Computed values

At the DFT (PBE) level, a neutral silicon antisite on the germanium site (site 3 of 3) in ordered Ge0.375Si0.625 in R3m, rhombohedral (32-atom cell, Si-rich growth conditions) shows a defect formation energy of 0.03 eV.

According to DFT (PBE), the (101) surface of tetragonal InTe in I4/mcm (11.1 Å film) has a mean distance to the nearest neighbour of 2.905 Å, a distance between the film's outermost nuclei of 9.668 Å and a shortest distance between two atoms of 2.690 Å.

When CuF2 (P21/c) is measured, the volume is 11.45 Å³/atom (diffraction). According to DFT (PBE), monoclinic copper difluoride has a volume of 12.2 Å³ per atom.

At the DFT (r2SCAN) level, the D022 tantalum trialuminide (100) surface in I4/mmm, tetragonal (11.5 Å thick) shows a surface energy of 2.16 J/m².

At the WC level, a neutral O vacancy in NaVO2 in C2/m (under +1.5% of biaxial strain in the (001) plane ({0001} on the underlying hexagonal axes), 36-atom cell) (remark: not the ground state) shows a net spin moment of the cell of 18 μB and a largest spin moment on one atom of 1.879 μB.

According to DFT (r2SCAN), B8 Fe1 Re1 Th2 in Amm2, orthorhombic has a density of states within about 0.4 eV of the Fermi level of 0.214 states/eV per atom, a spin polarisation near the Fermi level of -19.88 %, a largest spin moment on one atom of 2.392 μB and an energy of mixing from ThReB4 and ThFeB4 in the Cmmm structure of -10.69 meV/atom.

At the PBE+D3(BJ) level, S1 Se3 Sn1 Zr1 in P3m1, trigonal shows a lattice constant a of 3.754 Å and a lattice constant c of 11.95 Å.

According to r²SCAN+rVV10, the Fe1 S4 Ti2 (001) surface in C2/m, monoclinic (5.0 Å thick) (remark: doubtful) has a work function of 5.21 eV.

In the lab, WS2 (R3m) shows an ionisation energy of 5.74 eV (film, 1 layer). At the DFT (LDA) level, a nanosheet of rhombohedral tungsten(IV) sulfide (2-layer-thick film) (remark: doubtful) shows an ionization potential of 5.42 eV.

According to DFT (r2SCAN), As1 O8 P1 Sc2 in I-4m2, tetragonal has a hole mass (harmonic mean over directions) of 3.023 m_e and an energy of mixing from ScPO4 and ScAsO4 in the I41/amd structure of 6.212 meV/atom.

According to DFT (PBEsol), an oxygen dopant on a nitrogen site (site 3 of 3) in N6 Sc5 Y1 in P-3m1, trigonal (16.7% O substitution) has a density of states within about 0.4 eV of the Fermi level of 0.142 states/eV per atom.

According to DFT (LDA), layered LiMoO2 in R-3m, rhombohedral (remark: doubtful: it includes the strain energy of another functional's geometry) has an energy of formation of -2.31 eV per atom.

According to revPBE, a nanosheet of Bi1 Sb3 Sn2 Te8 in Cm, monoclinic (1 layer thick) has a calculated smallest direct gap of 0.869 eV.

At the PBE+D3(BJ) level, a bismuth dopant on a selenium site (site 1 of 7) in Mo3 S1 Se7 W1 in P3m1, trigonal (on 1 of 21 sublattice sites) shows a lattice constant a of 3.259 Å, a lattice constant c of 25.68 Å, a mean distance from the doped site to its 3 nearest neighbours of 2.882 Å and a change in volume per atom of 1.241 %.

At the DFT (PBE) level, the ordered Hf0.5Ti0.5Si (010) surface in Pmc2_1, orthorhombic (10.3 Å thick) shows a work function of 3.93 eV.

At the WC level, Al4As3P in P-43m shows a hole mass (harmonic mean over directions) of 0.257 m_e.